Simulation summary

Q: What does r²SCAN give for HfTaNbC3 in #164 (P-3m1 order with 33% unlike pairs)?
A: The mean density of states in a window of roughly ±0.4 eV centred on EF is 0.283 states/eV per atom.

Task: estimate the LAK result for TiNi15Al4 in P4/mmm (+1.5% biaxial strain in the (110) plane) (remark: doubtful).
Answer: mean density of states in a window of roughly ±0.4 eV centred on EF 0.796 states/eV per atom

Task: estimate the GGA-PBE result for PdCoSi2 in P4mm (remark: doubtful: the average over energy may be far from the value at the Fermi level itself, and can even change the other way).
Answer: mean density of states in a window of roughly ±0.4 eV centred on EF 0.456 states/eV per atom

Task: estimate the GGA-PBE result for HfTa4NbC6 in #156 (+2.4% uniaxial strain along [11-20], other dimensions held).
Answer: mean density of states in a window of roughly ±0.4 eV centred on EF 0.306 states/eV per atom

Task: estimate the r²SCAN+rVV10 result for TaW2MoS8 in #25 (-2% uniaxial strain along [100]).
Answer: mean density of states in a window of roughly ±0.4 eV centred on EF 0.250 states/eV per atom, strain energy Es 5.477 meV per atom and σ_uniaxial (tensile > 0) -4.775 GPa

Q: What does PBE+D3(BJ) give for NbW3S8 in Pmm2 (+3.6% biaxial strain in the (010) plane)?
A: The mean density of states in a window of roughly ±0.4 eV centred on EF is 0.219 states/eV per atom, the strain energy Es is 37.78 meV per atom and the average in-plane stress (σxx + σyy)/2 (tensile > 0) is 8.953 GPa.

Task: estimate the PBE+D3(BJ) result for Mg10TlIn in C2.
Answer: mean density of states in a window of roughly ±0.4 eV centred on EF 0.353 states/eV per atom

Q: What does GGA-PBEsol give for Ni2CuSn in #123 (P4/mmm order with 33% unlike pairs)?
A: The mean density of states in a window of roughly ±0.4 eV centred on EF is 0.573 states/eV per atom.

Task: estimate the rev-vdW-DF2 result for ordered Hf0.25Zr0.25Ti0.5Se2 in #156 (+2% biaxial strain in the (0001) plane).
Answer: mean density of states in a window of roughly ±0.4 eV centred on EF 0.346 states/eV per atom, strain energy Es 6.606 meV per atom and average in-plane stress (σxx + σyy)/2 (tensile > 0) 2.323 GPa

Task: estimate the GGA-PBE result for Au2PdIn3Sn6 in #8.
Answer: mean density of states in a window of roughly ±0.4 eV centred on EF 0.453 states/eV per atom

Q: What does r²SCAN+rVV10 give for Ru2WVO8 in #65 (on the lattice of Hf2WVO8)?
A: The mean density of states in a window of roughly ±0.4 eV centred on EF is 0.440 states/eV per atom, the spin polarisation near the Fermi level is -62.42 % and the largest atomic spin magnetic moment is 1.587 μB.

Task: estimate the GGA-PBEsol result for Si2CGe in #8 (+2% biaxial strain in the (001) plane, other dimensions held).
Answer: mean density of states in a window of roughly ±0.4 eV centred on EF 0.116 states/eV per atom and average in-plane stress (σxx + σyy)/2 (tensile > 0) 5.214 GPa

Task: estimate the PBE+D3(BJ) result for TaWSe4 in #12 (+3% biaxial strain in the (100) plane, other dimensions held) (remark: doubtful).
Answer: mean density of states in a window of roughly ±0.4 eV centred on EF 0.452 states/eV per atom

Task: estimate the r²SCAN result for PdCu7In4 in #164 (+1% uniaxial strain along [11-20]).
Answer: mean density of states in a window of roughly ±0.4 eV centred on EF 0.220 states/eV per atom

Task: estimate the GGA-PBE result for Mg5AgAuZn5 in #6 (-0.5% biaxial strain in the (010) plane) (remark: doubtful: the average over energy may be far from the value at the Fermi level itself, and can even change the other way).
Answer: mean density of states in a window of roughly ±0.4 eV centred on EF 0.329 states/eV per atom

Task: estimate the rSCAN result for WVO4 in Pmn21 (+1.5% biaxial strain in the (010) plane).
Answer: mean density of states in a window of roughly ±0.4 eV centred on EF 0.350 states/eV per atom, spin polarisation near the Fermi level 49.30 % and largest atomic spin magnetic moment 1.687 μB

Task: estimate the revPBE result for PbSi6C7 in #160.
Answer: mean density of states in a window of roughly ±0.4 eV centred on EF 0.035 states/eV per atom

Q: What does r²SCAN+rVV10 give for Ge2InSbTe5 in #164 (P-3m1 order with 0% unlike pairs)?
A: The mean density of states in a window of roughly ±0.4 eV centred on EF is 0.196 states/eV per atom.

Q: What does GGA-PBE give for ordered RuCl1.5Br1.5 in #6 (+1% biaxial strain in the (001) plane) (remark: doubtful)?
A: The mean density of states in a window of roughly ±0.4 eV centred on EF is 0.631 states/eV per atom.

Task: estimate the optB88-vdW result for Mo3VSe8 in #25 (+3% shear strain between [001] and [010]).
Answer: mean density of states in a window of roughly ±0.4 eV centred on EF 0.303 states/eV per atom, strain energy Es 0.612 meV per atom and τ 0.292 GPa

Task: estimate the GGA-PBEsol result for Nb3MoO8 in #65.
Answer: mean density of states in a window of roughly ±0.4 eV centred on EF 0.463 states/eV per atom, spin polarisation near the Fermi level 0.33 % and largest atomic spin magnetic moment 0.762 μB

Task: estimate the rSCAN result for Hf3Al3C5 in #194 (+2% biaxial strain in the (0001) plane, other dimensions held).
Answer: mean density of states in a window of roughly ±0.4 eV centred on EF 0.080 states/eV per atom

Q: What does DFT-LDA give for Li4Mn3NiO8 in #166 (remark: not the ground state; doubtful)?
A: The mean density of states in a window of roughly ±0.4 eV centred on EF is 0.313 states/eV per atom and the spin polarisation near the Fermi level is -86.37 %.

Q: What does WC give for TaBi2SbO10 in #99 (remark: doubtful: it relaxed to a cell whose proportions differ from the given one's by over 8%)?
A: The mean density of states in a window of roughly ±0.4 eV centred on EF is 0.413 states/eV per atom.

Task: estimate the r²SCAN result for Nb2TiWO8 in #8 (-1.5% uniaxial strain along [001]).
Answer: mean density of states in a window of roughly ±0.4 eV centred on EF 0.297 states/eV per atom, strain energy Es 1.726 meV per atom and σ_uniaxial (tensile > 0) -3.025 GPa

Q: What does GGA-PBEsol give for TiV3O8 in #10 (at 5 GPa)?
A: The mean density of states in a window of roughly ±0.4 eV centred on EF is 0.469 states/eV per atom, the spin polarisation near the Fermi level is 75.82 % and the largest atomic spin magnetic moment is 1.098 μB.

Task: estimate the GGA-PBE result for Au2O3Cl in #166 (remark: doubtful).
Answer: mean density of states in a window of roughly ±0.4 eV centred on EF 0.858 states/eV per atom

Q: What does PBEsol+D3 give for ordered SnSSe0.5Te0.5 in #156 (P3m1 order with 20% unlike pairs)?
A: The mean density of states in a window of roughly ±0.4 eV centred on EF is 0.261 states/eV per atom.

Q: What does GGA-PBE give for Fe2GeO4 in Fd-3m?
A: The mean density of states in a window of roughly ±0.4 eV centred on EF is 0.453 states/eV per atom, the spin polarisation near the Fermi level is -98.86 % and the largest atomic spin magnetic moment is 3.710 μB.
In the lab, it shows an ordered moment of 4.05 μB (for Fe, the largest amplitude of a modulated moment, at 1.8 K, by neutron diffraction, on a powder).

Task: estimate the r²SCAN+rVV10 result for WRu3O8 in P2/m (+4.5% biaxial strain in the (001) plane) (remark: doubtful: the average over energy may be far from the value at the Fermi level itself, and can even change the other way).
Answer: mean density of states in a window of roughly ±0.4 eV centred on EF 0.594 states/eV per atom

Q: What does GGA-PBEsol give for Sr2Cu3O4Cl2 in #139 (on the lattice of Sr2Cu3O4Br2) (remark: doubtful)?
A: The mean density of states in a window of roughly ±0.4 eV centred on EF is 0.251 states/eV per atom and the largest atomic spin magnetic moment is 0.435 μB.
Experiment gives unstrained Sr2Cu3O4Cl2 (I4/mmm) an ordered moment of 0.8 μB (single crystal, for Cu, 10 K, neutron diffraction).

Task: estimate the r²SCAN+SOC result for Li13Ge5 in #164.
Answer: mean density of states in a window of roughly ±0.4 eV centred on EF 0.161 states/eV per atom